DFT results

optB88-vdW run on perovskite potassium trifluorocobaltate(II) [Pm-3m, #221] finished: computed direct band gap = 0.69 eV
BEEF-vdW run on K2EuGeSe5 [P21/c] finished: volume = 31 A^3/atom [measured: volume 29.22 Å³/atom (167 K, diffraction)]
SCAN run on tetragonal silver gallium disulfide (remark: without LO-TO splitting) finished: highest-frequency Γ mode without LO–TO splitting = 361 1/cm [measured: highest zone-centre phonon 368 cm⁻¹ (a transverse E mode)]
MS2 run on chalcopyrite copper gallium ditelluride finished: shear modulus (isotropic average) = 27.6 GPa, E_iso = 71.1 GPa, isotropic Poisson's ratio = 0.289, stiffness matrix element C11 = 79.7 GPa, stiffness matrix element C12 = 44.2 GPa, stiffness matrix element C13 = 44.2 GPa [measured: Young's modulus 60.4 GPa (chalcopyrite, ultrasound)]
LAK run on InSb₂Se₄Br [C2/m, #12] finished: formation enthalpy = -0.5 eV/atom
rVV10 run on RbYTe₂O₆ [Pnma, #62] finished: volume = 18 A^3/atom [measured: volume 17.90 Å³/atom (298 K, diffraction)]
r2SCANh run on C15 Pt₂Gd finished: magnetization M = 2.4 Bohr magnetons per atom [measured: net moment 2.33 μB/atom (roughly, by magnetic measurements)]
vdW-DF3-opt2 run on tetragonal Pb₂CsBr₅ finished: stiffness matrix element C33 = 20.9 GPa, stiffness matrix element C44 = 11.2 GPa, stiffness matrix element C66 = 18.0 GPa
RPA run on TmPt3 [Pm-3m], on the r2SCAN structure finished: formation enthalpy = -1.1 eV/atom [measured: formation enthalpy -364 kJ/mol (give or take 0.022, by direct synthesis calorimetry)]
r2SCAN+rVV10 run on K₃B₆O₁₀Br [R3m, #160] finished: computed direct band gap = 5.88 eV
MS2 run on L21 TiCo₂Si finished: formation enthalpy = -0.7 eV/atom [measured: formation enthalpy -245.6 kJ/mol (powder, 298 K, high-temperature direct synthesis calorimetry)]
revPBE run on hübnerite (manganese tungsten oxide) finished: Mn spin magnetic moment ms = 4.04 μB [measured: ordered moment 4.6 μB (for Mn, at a low temperature, by neutron powder diffraction, on a polycrystal)]